With PET-OMat-S (machine-learned potential), we obtain for hexagonal NaS (P6<sub>3</sub>/mmc) (starting model isostructural with NiAs) an average volume per atom of 20.5 Å³ per atom. Experiment gives NaS (R-3m) a volume of 26.23 Å³/atom (diffraction).
Calculations on cubic NbP (Fm-3m) with PBE yield a density of states N(E) averaged over approximately E<sub>F</sub> ± 0.2 eV of 0.734 states/eV per atom.
Calculations on orthorhombic SnTiPb<sub>2</sub>O<sub>6</sub> (Pmm2) with PBEsol yield a heat of formation of -1.94 eV/atom.
Calculations on a free-standing 2D crystal of AlScO<sub>3</sub> with HSE06 yield a calculated smallest valence-to-conduction band gap at the same k-point of 3.764 eV.
With SevenNet-0 (machine-learned potential), we obtain for Zr3InN4 (Pm-3m) a lowest ω<sub>opt</sub>(Γ) (< 0 if imaginary) of 78.87 cm⁻¹.
Calculations on monoclinic Ga<sub>5</sub>InP<sub>3</sub>As<sub>3</sub> (Pm) (ε_[001] = +3%, uniaxial) with PBEsol yield a cell length a of 5.524 angstrom, a b-axis length of 3.963 angstrom, a c-axis length of 12.32 angstrom, a calculated density of 4.810 g/cc, a mean nearest-neighbor separation of 2.414 angstrom and a shortest Ga nearest-neighbour distance of 2.375 angstrom.
With PW91, we obtain for wurtzite BN (biaxially strained by -2.25% in the (0001) plane) (remark: without LO-TO splitting) a maximum zone-center phonon frequency (no LO-TO splitting) of 1148 cm⁻¹. As measured, unstrained BN (hexagonal, AA' stacking, P63/mmc) has a highest zone-centre phonon of 1367 cm⁻¹ (infrared spectroscopy).
With PBEsol, we obtain for a free-standing 2D crystal of Pt<sub>2</sub>WS<sub>6</sub> a WF of 4.99 eV.
Calculations on CdHgO2 (P4/mmm) (+1.5% uniaxial strain along [100]) with PBEsol yield a density of states N(E) averaged over approximately E<sub>F</sub> ± 0.2 eV of 0.168 states/eV per atom, an average band velocity magnitude at E<sub>F</sub> of 3.684 10⁵ m/s, an E<sub>strain</sub> of 0.750 meV atom⁻¹ and a uniaxial stress (+ tensile, − compressive) of 1.244 GPa.
Calculations on B2NP (P-6m2) with PET-MAD-S 1.6+D3(BJ) (machine-learned potential) yield an average volume per atom of 12.9 Å³ per atom.
With SevenNet-0 (machine-learned potential), we obtain for orthorhombic Pb<sub>3</sub>FeS<sub>4</sub> (Cmmm) a bulk modulus B of 58 GPa.
Calculations on anatase TiO<sub>2</sub> with GW (G₀W₀@PBE) yield a calculated smallest valence-to-conduction band gap at the same k-point of 3.944 eV. Experimentally, it has a smallest direct gap of 3.5 eV (anatase).